InGa3P2Sb2 in Pm, -1.5% uniaxial strain along [100]; r2SCAN+SOC; volume: 25.4 Å³/atom
Al5PBi2Sb2 in R3m, +1.6% biaxial strain in the (0001) plane; GAM; volume: 30.9 Å³/atom
SiF4 in I-43m; rVV10 (remark: doubtful: two programs disagree under rVV10); volume: 15.2 Å³/atom; vs experimental value: volume 15.83 Å³/atom (diffraction)
ordered PbS0.25Te0.75 in C2/m, under uniaxial strain of -0.75% in the [010] direction; MACE-MPA-0 (machine-learned potential); volume: 33.2 Å³/atom
Sr2NbSnO6 in I4/m; PET-OMat-S (machine-learned potential); volume: 14.1 Å³/atom
Ca2AsPS6 in R3, -0.5% isotropic strain within the (0001) plane; rVV10; volume: 24.3 Å³/atom
In5N2P2As in R3m; MACE-MPA-0 (machine-learned potential); volume: 22.7 Å³/atom
LiSr2AgO4 in P4/mmm, under uniaxial strain of +1.5% in the [001] direction; GGA-PBEsol; volume: 13.8 Å³/atom
YAgSi in P-62m; LDA; volume: 18.8 Å³/atom
FeCuP in P4/nmm; r²SCAN; volume: 11.9 Å³/atom
SnGe2C in R3m; LDA; volume: 18.4 Å³/atom
Zr2As2O in C2/m; GGA-PBEsol; volume: 19.1 Å³/atom
Ga4Al4TeSe7 in P3m1, under uniaxial strain of -2% in the [11-20] direction; rVV10; volume: 26.1 Å³/atom
RbMgAuS2 in Cmme; PET-OMAD-S (machine-learned potential); volume: 24.9 Å³/atom
NbTaSi2C4 in P3m1, -2.4% uniaxial strain along [11-20]; BEEF-vdW; volume: 12.3 Å³/atom
SrAgO2 in P4/mmm; GGA-PBEsol; volume: 14.5 Å³/atom
CuGaTeS in Cc; HSE; volume: 22.9 Å³/atom
Ca2AsCl in P4/mmm; HSE; volume: 25.9 Å³/atom
MgCdSTe in Pmm2, -1.5% isotropic strain within the (001) plane; r²SCAN; volume: 28.6 Å³/atom
TaTe4 in P4/mcc; PET-MAD-S 1.6 (machine-learned potential); volume: 30.3 Å³/atom; vs experimental value: TaTe4 (P4cc): volume 28.89 Å³/atom (diffraction)
HfZrTi2Ta4Ge4 in Amm2, P = 4 GPa; PET-OMat-S (machine-learned potential); volume: 17.5 Å³/atom
ZrNi2P2 in P-3m1; GGA-PBEsol; volume: 14.0 Å³/atom
beta-Si3N4 in P6_3/m, under uniaxial strain of -2.25% in the [11-20] direction; r²SCAN; volume: 10.3 Å³/atom; vs experimental value: unstrained Si3N4 (P63/m): volume 10.39 Å³/atom (150 K, diffraction)
TiP-type ZrAs, P = 10 GPa; LDA; volume: 18.3 Å³/atom; vs experimental value: ZrAs (P63/mmc) at ambient pressure: volume 20.16 Å³/atom (diffraction)
NaGeH in P2_1/m; GGA-PBEsol; volume: 17.3 Å³/atom
InSnBi in F-43m; HSE; volume: 33.7 Å³/atom
hexagonal diamond Sn; r²SCAN; volume: 35.4 Å³/atom; vs experimental value: Sn (I41/amd): volume 27.05 Å³/atom (diffraction)
K2MnF2Cl4 in I4/mmm; HSE; volume: 24.0 Å³/atom
ordered Pd2Ge0.5Si0.5 in P4mm; GGA-PBEsol; volume: 14.7 Å³/atom
BaTiP2S8 in P-3; HSE; volume: 22.3 Å³/atom
LiMgHgAs in F-43m; GGA-PBEsol; volume: 18.7 Å³/atom
ordered Zr2Ge0.5Si0.5 in I422, -4.5% isotropic strain within the (100) plane; GGA-PBEsol; volume: 18.0 Å³/atom